DFT-PBEsol run on Al6N5P (No. 156), (0001) plane strained biaxially by -1% finished: density of states within about 0.4 eV of the Fermi level = 0.098 states/eV per atom, energy relative to the unstrained cell = 2.589 meV/atom, mean in-plane stress, positive in tension = -3.277 GPa
DFT (LDA) run on CaZn3O4 (No. 38), (010) plane strained biaxially by +1% (remark: doubtful) finished: hole mass (harmonic mean over directions) = 0.737 m_e
GFN1-xTB (tight binding) run on ordered W0.2Mo0.8S2 (No. 8), (100) plane strained biaxially by +2% finished: volume = 18 Å³ per atom
DFT-PBEsol run on Li5AgCl6 (No. 164), -3% axial strain in the [1-100] direction finished: volume = 17 Å³ per atom
DFT-PBE run on SrAuBi (No. 194), +1% biaxial strain parallel to (10-10), zero out-of-plane strain finished: energy relative to the unstrained cell = 1.517 meV/atom, mean in-plane stress, positive in tension = 0.864 GPa
GW (G0W0@PBE) run on rock-salt MgSe finished: calculated smallest direct gap = 3.720 eV [expt.: MgSe (zinc blende, F-43m): band gap = 4.05 eV (300 K)]
DFT-r2SCAN run on TaMnIrAl (No. 216) finished: calculated band gap = 0.2 eV
PBE+D3(BJ) run on Bi2S3 (No. 166) finished: mean electron effective mass = 0.20 electron masses [expt.: Bi2S3 (Pnma): electron mass = 0.76 m_e (polycrystal, 3.4e+19 carriers per cm³, 295 K)]
DFT-HSE06 run on α-SnS (No. 62) finished: calculated smallest direct gap = 1.507 eV [expt.: smallest direct gap = 1.3 eV (alpha-SnS, orthorhombic Pnma, single crystal, 300 K, spectroscopic ellipsometry)]
rev-vdW-DF2 run on WVSe2Te2 (P-6m2), spins alternating (10-10) planes finished: density = 8.038 g/cm³, mean distance to the nearest neighbour = 2.618 Å
DFT-PBE run on L12 Ni3Si, (111) plane strained biaxially by +1.2% (remark: without LO-TO splitting) finished: highest zone-center phonon frequency = 340 cm⁻¹
Stillinger-Weber (force field) run on Cd3HgZn2S6 (No. 8) finished: lowest optical phonon at the zone centre (negative if imaginary) = 67.16 cm⁻¹
DFT-r2SCAN run on Cd5ZnS3Se3 (No. 156) finished: bulk modulus = 58 GPa
DFT-PBEsol run on Ba2CaTi3O9 (No. 65) finished: volume = 12 Å³ per atom
DFT-PBEsol run on CoPtNi (Imm2), -0.75% uniaxial strain along [100] finished: calculated band gap = 0.0 eV
DFT-PBE run on FeGa2Te4 (No. 111) finished: volume = 31 Å³ per atom
DFT-PBE run on MnFePd3Ni3 (No. 115), +0.5% axial strain in the [110] direction finished: density of states within about 0.2 eV of the Fermi level = 0.687 states/eV per atom, spin polarisation near the Fermi level = -55.07 %, largest spin moment on one atom = 3.604 μB, energy relative to the unstrained cell = 0.223 meV/atom, uniaxial stress, positive in tension = 1.075 GPa
HSEsol run on Tl2TeCl6 (Fm-3m), at 1 GPa finished: calculated band gap = 3.0 eV
PBE+D3(BJ) run on InAlNSb (No. 6), (001) plane strained biaxially by +0.8% finished: lattice constant a = 5.741 Å, lattice constant b = 3.233 Å, lattice constant c = 8.612 Å, density = 5.771 g/cm³, mean distance to the nearest neighbour = 2.203 Å, shortest distance from N to its first shell of neighbours = 1.877 Å
GFN1-xTB (tight binding) run on Al2Ga4P3As3 (No. 1), -1% axial strain in the [010] direction finished: volume = 22 Å³ per atom
PBE+D3(BJ) run on ordered Hg0.5Zn0.5O (No. 156) (remark: doubtful: it includes the strain energy of another functional's geometry) finished: formation energy = -0.7 eV per atom
DFT-r2SCAN run on In3NP2 (Pm), -0.8% biaxial strain in the (001) plane finished: energy relative to the unstrained cell = 1.539 meV/atom, mean in-plane stress, positive in tension = -1.340 GPa
DFT-PBEsol run on LuIr2Si2 (No. 139), lattice fixed to that of LaIr2Si2 finished: mean distance to the nearest neighbour = 2.576 Å, mean distance from the Lu site to its 16 nearest neighbours = 3.223 Å
DFT-r2SCAN run on spinel NiCo2S4 finished: density of states within about 0.4 eV of the Fermi level = 0.494 states/eV per atom